| Formula | Symmetry | Case | measured | Theory | Remark | Result |
|---|---|---|---|---|---|---|
| tetragonal RuRhNiAl$_{3}$ | P4mm, #99 | - | - | PBEsol | without LO-TO splitting | top optical phonon 398 cm⁻¹ |
| rock-salt SrO | Fm-3m | -0.8% biaxial strain in the (001) plane | unstrained SrO (Fm-3m): highest zone-centre phonon 227 cm⁻¹ (infrared dielectric response) | LDA | without LO-TO splitting | top optical phonon 236 cm⁻¹ |
| cubic Mo$_{3}$Rh | Fm-3m, #225 | - | - | LDA | - | calculated band gap 0.00 eV |
| monoclinic Ga$_{2}$AlB$_{3}$N$_{2}$P$_{4}$ | Cm, #8 | +1.5% biaxial strain in the (001) plane, other dimensions held | - | PBEsol | - | lowest optical phonon at the zone centre (negative if imaginary) 88.40 cm⁻¹ |
| tetragonal IrRh$_{2}$ | I4/mmm, #139 | - | - | TM | - | density of states within about 0.2 eV of the Fermi level 1.133 states/eV per atom; mean Fermi velocity 5.472 10⁵ m/s |
| Li2MgGeSe2S2 | C2 | - | - | B3PW91 | - | volume 22.8 Å³ per atom |
| BaCaCu | P4/nmm | on the lattice of BaCaZn | - | r2SCAN | - | resistivity at 300 K 45.9 μΩ cm |
| B8 BaO | - | +2.4% uniaxial strain along [1-100] | - | rigid-ion Morse (force field) | - | volume 21.1 Å³ per atom |
| tetragonal Sr$_{3}$Sc$_{2}$O$_{7}$ | I4/mmm, #139 | - | - | optPBE-vdW | - | volume 14.9 Å³ per atom |
| tetragonal MnOsSi$_{4}$ | P4/mmm, #123 | - | - | r2SCAN | - | energy of formation -0.19 eV per atom |
| trigonal B$_{3}$GaSb$_{4}$ | P3m1, #156 | - | - | HSE06 | - | calculated band gap 0.00 eV |
| tetragonal Ba$_{2}$MgF$_{6}$ | I4/mmm, #139 | +1.5% biaxial strain in the (001) plane | - | PBEsol | - | energy relative to the unstrained cell 2.283 meV/atom; mean in-plane stress, positive in tension 1.615 GPa |
| monoclinic P$_{4}$O$_{2}$S$_{2}$TeSe | Cm, #8 | - | - | rVV10 | - | hole mass (harmonic mean over directions) 0.426 m_e |
| monoclinic Na$_{2}$Cd$_{2}$SSe$_{2}$ | C2/m, #12 | - | - | PET-OMAD-S (machine-learned potential) | - | shear modulus (Hill average) 10.63 GPa; Young's modulus (Hill average) 27.82 GPa; Poisson's ratio (Hill average) 0.309; longitudinal speed of sound in a polycrystal 3.038 km/s; transverse speed of sound in a polycrystal 1.598 km/s; elastic Debye temperature 179.0 K |
| orthorhombic Ti$_{2}$MoGe$_{2}$Si$_{4}$ | C222, #21 | - | - | LDA | - | density of states within about 0.2 eV of the Fermi level 0.308 states/eV per atom |
| LaRu2SiAs | I4mm | +1% biaxial strain in the (001) plane, other dimensions held | - | PBEsol | - | lowest optical phonon at the zone centre (negative if imaginary) 112.4 cm⁻¹ |
| KRb3Sr4Bi2As2 | Imm2 | - | - | optPBE-vdW | - | volume 43.7 Å³ per atom |
| trigonal MgCd$_{2}$S$_{2}$Te | P3m1, #156 | +3% biaxial strain in the (0001) plane | - | DSH | - | calculated smallest direct gap 1.647 eV |
| NaNbTe2 | P-6m2 | - | - | PBEsol | - | elastic constant C33 85.99 GPa; elastic constant C44 12.35 GPa; Poisson's ratio (Hill average) 0.299; longitudinal speed of sound in a polycrystal 3.612 km/s; transverse speed of sound in a polycrystal 1.935 km/s; elastic Debye temperature 220.3 K |
| triclinic Na$_{3}$InI$_{2}$Cl$_{4}$ | P-1, #2 | - | - | r2SCAN | - | mean distance from I to its 4 nearest neighbours 3.145 Å |
| triclinic BaSrB$_{2}$S$_{5}$ | P1, #1 | - | - | SevenNet-0 (machine-learned potential) | - | shear modulus (Hill average) 7.08 GPa; Young's modulus (Hill average) 19.04 GPa; highest zone-centre vibration of the computed cell 827.2 cm⁻¹; Poisson's ratio (Hill average) 0.344; longitudinal speed of sound in a polycrystal 3.315 km/s; transverse speed of sound in a polycrystal 1.617 km/s |
| CaHgI2 | R-3m | - | - | PBEsol | - | lowest optical phonon at the zone centre (negative if imaginary) 18.51 cm⁻¹; mean electronic relative permittivity 4.187; long-wavelength refractive index (mean over directions) 2.046; birefringence (extraordinary less ordinary index) 0.043 |
| cubic Ba$_{4}$Zr$_{3}$PbO$_{12}$ | Im-3m, #229 | -1.6% uniaxial strain along [111] | - | PBEsol | without LO-TO splitting | top optical phonon 767 cm⁻¹ |
| V2Ru3Zn | P4/mmm | - | - | PBEsol | - | volume 13.1 Å³ per atom |